Within GGA-PBEsol, In [R-3m] is found to have a D(E) averaged from about 0.4 eV below to about 0.4 eV above E_F of 0.428 states/eV per atom.

Within PET-OMat-S (machine-learned potential), CuScO2 [R-3m] is found to have a volume per atom of 11.1 Å3/atom. Experimentally, CuScO2 (P63/mmc) has a volume of 12.79 Å³/atom (250 K, diffraction).

Within PET-MAD-S 1.6 (machine-learned potential), PdAuSnSb [P3m1] is found to have a volume per atom of 21.9 Å3/atom.

AlB₂N₃ [I-4m2, no. 119] (biaxially strained by +1.6% in the (001) plane, cell otherwise fixed) was studied in MS2, where its calculated electronic band gap equals 3.64 eV.

Within GGA-PBE, ordered Ga₀.₅Al₀.₅N [R3m, no. 160] (under uniaxial strain of +1% in the [1-100] direction) is found to have a volume per atom of 11.3 Å3/atom.

ZnSiN2 [R3m] (-1.5% biaxial strain in the (0001) plane) was studied in PBEsol+D3(BJ), where its electron band mass equals 0.24 m_e.

Within LDA, ordered Ge₀.₃₇₅Si₀.₆₂₅ [P-4m2, no. 115] is found to have a formation energy of 0.02 eV per atom.

BeZnS₂ [P-4m2, no. 115] was studied in GGA-PBEsol, where its electron band mass equals 0.40 m_e.

GaP (pressurized to 1.5 GPa) was studied in MACE-MPA-0 (machine-learned potential), where its volume per atom equals 20.5 Å3/atom. In experiments on GaP (F-43m) at ambient pressure, the volume is 20.24 Å³/atom (diffraction).

BaCa3S4 [Pm-3m] was studied in GGA-PBE, where its volume per atom equals 26.3 Å3/atom.

Within PET-OMAD-S (machine-learned potential), CrB-type BaPb [Cmcm, no. 63] is found to have a B_0 of 22 GPa.

wurtzite BP (pressurized to 16 GPa) was studied in LDA, where its B_0 equals 233 GPa. Measurements on BP (cubic, F-43m) at ambient pressure find a bulk modulus of 165 GPa.

PtAl2 [P-3m1] was studied in GGA-PBEsol, where its volumetric mass density equals 9.019 g/cm³, its average nearest-neighbor distance ⟨d_NN⟩ equals 2.601 Å, its unit-cell parameter a equals 2.923 Å, its c equals 6.196 Å and its mean bond length between the Al site and its 12 nearest neighbours equals 2.813 Å. When PtAl2 (Fm-3m) is measured, the density is 7.963 g/cm³ (X-ray).

vacancy-ordered double perovskite Rb2SnCl6 [Fm-3m] (at 2 GPa) was studied in r²SCAN, where its volume per atom equals 26.4 Å3/atom. Measurements on Rb2SnCl6 (Fm-3m) at ambient pressure find a volume of 28.94 Å³/atom (diffraction).

Within PET-OMAD-S (machine-learned potential), Y₃GaN₄ [P-4m2, no. 115] (remark: without LO-TO splitting) is found to have a highest phonon wavenumber at q = 0 (without LO–TO splitting) of 600 cm^-1.

cubic BaF₂ [Fm-3m, no. 225] was studied in LDA (VWN), where its electron band mass equals 0.48 m_e.

Within r²SCAN, Ni₃Y₂S₂ [R-3m, no. 166] (remark: doubtful) is found to have a D(E) averaged from about 0.2 eV below to about 0.2 eV above E_F of 0.317 states/eV per atom.

Within GGA-PBEsol, Hf₂TaC₃ [P-3m1, no. 164] is found to have a ρλ along the c-axis of 13.31 10⁻¹⁶ Ω m², a modulus of rigidity (Hill average) of 214.1 GPa, a Young's modulus (Voigt–Reuss–Hill average) of 513.8 GPa, an elastic stiffness constant C11 of 561.5 GPa, an elastic stiffness constant C12 of 137.6 GPa and an elastic stiffness constant C13 of 157.6 GPa.

B₂AsSb [R3m, no. 160] (pressurized to 4 GPa) was studied in LDA, where its volume per atom equals 15.0 Å3/atom.

ZnIn₂ [Fm-3m, no. 225] was studied in r²SCAN, where its lowest ω_opt(Γ) (< 0 if imaginary) equals 100.9 cm^-1, its EPC constant λ equals 0.568 and its electron mean free path (EMFP) at 300 K equals 11.27 nm.

TaN [P-62m, no. 189] (pressurized to 9 GPa) was studied in LDA, where its D(E) averaged from about 0.2 eV below to about 0.2 eV above E_F equals 0.092 states/eV per atom.

Within GGA-PBE, CoNi3Si8 [Pm-3m] is found to have a volume per atom of 13.2 Å3/atom.

Within GGA-PBEsol, TaNb₂ [I4/mmm, no. 139] (lattice fixed to that of TaMo₂) is found to have a D(E) averaged from about 0.2 eV below to about 0.2 eV above E_F of 1.215 states/eV per atom, a mean magnitude of the group velocity on the Fermi surface of 5.334 10⁵ m/s, a modulus of rigidity (Hill average) of 58.14 GPa, a Young's modulus (Voigt–Reuss–Hill average) of 162.5 GPa, an elastic stiffness constant C11 of 372.6 GPa and an elastic stiffness constant C12 of 212.2 GPa.

Within GGA-PBEsol, NbRu₂Al [P4/mmm, no. 123] is found to have an elastic Debye temperature θ_D of 482.4 K.

VWSi₄ [Cmmm, no. 65] was studied in PET-OMat-S (machine-learned potential), where its B_0 equals 190 GPa.

Within GGA-PBEsol, PdSe [P4₂/mmc, no. 131] is found to have a volume per atom of 21.5 Å3/atom. As measured, PdSe (P42/mbc) has a volume of 19.50 Å³/atom (153 K, diffraction).

RbYS₂ [R-3m, no. 166] (biaxial ε_∥ = +1.6%, (0001) plane) was studied in GGA-PBEsol, where its modulus of rigidity (Hill average) equals 27.74 GPa, its Young's modulus (Voigt–Reuss–Hill average) equals 68.44 GPa, its elastic stiffness constant C11 equals 84.66 GPa, its elastic stiffness constant C12 equals 21.83 GPa and its elastic stiffness constant C13 equals 24.13 GPa.

TiTaVAl₅ [P4/mmm, no. 123] was studied in PET-OMAD-S (machine-learned potential), where its volume per atom equals 15.3 Å3/atom.

Within LDA, CuAl2 [P-3m1] is found to have a calculated electronic band gap of 0.00 eV. In experiments on CuAl2 (CuAl2 type, I4/mcm), the band gap is 0 eV (a metal, no gap).

TiSiC₂ [P3m1, no. 156] (under uniaxial strain of +1.5% in the [11-20] direction) was studied in LDA, where its volume per atom equals 11.4 Å3/atom.

Within GGA-PBEsol, NbCu [P6₃/mmc, no. 194] is found to have a B_0 of 167 GPa.

ordered Mg₀.₅Zn₀.₅O [P-6m2, no. 187] (biaxial ε_∥ = -2%, (0001) plane) was studied in GGA-PBEsol, where its strain perpendicular to the (0001) plane equals 1.949 %.